K5Cu4O9 (No. 71)
functional: DFT (r2SCAN)
formation energy: -1.08 eV per atom

LiMgPtSn (No. 216)
functional: DFT (r2SCAN)
volume per atom: 16.7 A^3/atom
experimental value: volume 16.36 Å³/atom (diffraction)